At the DFT (LDA) level, CaCu2SiS4 (I-42m) (remark: doubtful: it includes the strain energy of another functional's geometry) shows a formation energy of -0.97 eV per atom. At the optPBE-vdW level, HfMo$_2$CN$_2$ (#107) shows a volume of 11.2 Å³ per atom. At the DFT (LDA) level, Rb2AuCuSe2 (C2/m) (+2% uniaxial strain along [001]) shows a volume of 31.4 Å³ per atom. At the rVV10 level, Nb$_3$MoS$_8$ (#160) (-1.5% isotropic strain within the (0001) plane) shows a density of states within about 0.4 eV of the Fermi level of 0.644 states/eV per atom, an energy relative to the unstrained cell of 6.578 meV/atom and a mean in-plane stress, positive in tension of -3.624 GPa. According to DFT-HSE06, ordered FrBa$_{0.5}$Sr$_{0.5}$F$_3$ (#225) (-2% isotropic strain within the (111) plane) (remark: doubtful: the cell may not be fully relaxed) has a lattice constant a of 9.847 Å, a density of 5.467 g/cm³, a mean distance to the nearest neighbour of 2.611 Å, a shortest distance from Fr to its first shell of neighbours of 3.431 Å, a longest distance from Fr to its first shell of neighbours of 3.566 Å and a strain normal to the (111) plane of 2.353 %. At the DFT-r2SCAN level, chalcopyrite CuGaS$_2$ (#122) shows a lowest optical phonon at the zone centre (negative if imaginary) of 83.64 cm⁻¹. At the DFT-PBEsol level, TiTa$_2$CN$_2$ (#164) shows an elastic constant C33 of 518.9 GPa, an elastic constant C44 of 233.0 GPa, a Drude plasma energy (mean over directions) of 8.329 eV, a Drude plasma energy (in the basal plane) of 8.326 eV, a Drude plasma energy (along c) of 8.334 eV and a resistivity times mean free path, ρλ (mean over directions) of 6.061 10⁻¹⁶ Ω m². According to revM06, RaMg$_2$S$_3$ (#71) has a calculated band gap of 4.56 eV. According to DFT-PBEsol, SrZnP (C2/m) (remark: doubtful) has a hole mass (harmonic mean over directions) of 0.594 m_e. At the DFT-PBEsol level, HfNi$_6$Al (#187) shows a formation energy of -0.43 eV per atom. According to vdW-DF2, LaNi$_2$Ga (#166) (at the lattice parameters of LaNi$_2$Si) (remark: doubtful: the average over energy may be far from the value at the Fermi level itself, and can even change the other way) has a density of states within about 0.2 eV of the Fermi level of 0.705 states/eV per atom. According to DFT-PBEsol, ordered MgSe$_{0.4}$Te$_{0.6}$ (#119) (-1.6% [001] uniaxial strain) has a static dielectric constant of 7.9. At the PET-OMat-S (machine-learned potential) level, VCuSe2 (P63mc) shows a lowest optical phonon at the zone centre (negative if imaginary) of 43.55 cm⁻¹. At the DFT-r2SCAN level, In$_6$AlP$_7$ (#119) shows a mean electron effective mass of 0.10 electron masses. According to DFT (LDA), La$_3$Al (#221) has a formation energy of -0.20 eV per atom. According to SevenNet-0 (machine-learned potential), K$_2$NaZnF$_6$ (#225) has a shear modulus (Hill average) of 18.59 GPa, a Young's modulus (Hill average) of 48.36 GPa, an elastic constant C11 of 74.18 GPa, an elastic constant C12 of 23.53 GPa, an elastic constant C44 of 15.09 GPa and a Poisson's ratio (Hill average) of 0.300. At the HSEsol level, Mn$_2$Co$_3$Al (#65) shows a density of states within about 0.2 eV of the Fermi level of 0.417 states/eV per atom, a spin polarisation near the Fermi level of -34.46 % and a largest spin moment on one atom of 3.717 μB. At the DFT-PBEsol level, W3Mo2C5 (P-6m2) shows an elastic constant C33 of 954.5 GPa, an elastic constant C44 of 303.2 GPa, a Poisson's ratio (Hill average) of 0.207, a longitudinal speed of sound in a polycrystal of 7.719 km/s, a transverse speed of sound in a polycrystal of 4.691 km/s and an elastic Debye temperature of 710.6 K. According to DFT-HSE06, baddeleyite-type NbNO (P21/c) has a calculated band gap of 2.76 eV. Experiment gives NbNO (P21/c) an optical gap of 2.1 eV (at an unstated temperature, on a film). According to DD-RSH-CAM+SOC, Rb$_2$CdF$_2$Cl$_2$ (#139) (1.5 GPa) has a calculated smallest direct gap of 8.105 eV. At the AM05 level, MoO$_3$ (#113) shows a volume of 14.1 Å³ per atom. In the lab, MoO3 (Pnma) shows a volume of 12.68 Å³/atom (293 K, diffraction). According to DFT-PBEsol, AlLa2 (C2/c) has a lowest optical phonon at the zone centre (negative if imaginary) of 24.50 cm⁻¹. According to r2SCAN0, Ba$_2$HgO$_3$ (#166) has a calculated smallest direct gap of 4.395 eV. At the PET-OMAD-S (machine-learned potential) level, LaIrGaN (#129) (remark: without LO-TO splitting) shows a highest zone-center phonon frequency of 634 cm⁻¹. At the MS2 level, Li$_2$ZrP$_2$ (#164) shows a density of states within about 0.2 eV of the Fermi level of 0.050 states/eV per atom. According to OFR2, AlB2-type ScB2 (P6/mmm) (+3% uniaxial strain along [0001]) has a density of states within about 0.2 eV of the Fermi level of 0.319 states/eV per atom, a mean Fermi velocity of 5.975 10⁵ m/s, an energy relative to the unstrained cell of 9.828 meV/atom and a uniaxial stress, positive in tension of 10.39 GPa. According to DFT-PBEsol, TiTa$_2$W (#123) (at the lattice parameters of TiTa$_2$Cr) has a calculated band gap of 0.00 eV. At the BEEF-vdW level, Mg3Sc6Hf2Ti (Cmmm) shows a density of states within about 0.4 eV of the Fermi level of 1.144 states/eV per atom and a highest zone-centre vibration of the computed cell of 240.7 cm⁻¹. At the DFT-HSE06 level, NaBa$_2$AgBr$_6$ (#146) shows a calculated band gap of 4.38 eV. According to DFT-r2SCAN, Ga5In3P8 (P3m1) has a mean electron effective mass of 0.19 electron masses. At the PET-OMat-S (machine-learned potential) level, Au$_3$Sn$_2$In (#187) shows a formation energy of 0.01 eV per atom. At the GAM level, V$_2$CrMoPt$_8$ (#69) (remark: not the ground state; doubtful) shows a density of states within about 0.4 eV of the Fermi level of 0.858 states/eV per atom, a spin polarisation near the Fermi level of 11.90 % and a largest spin moment on one atom of 2.737 μB.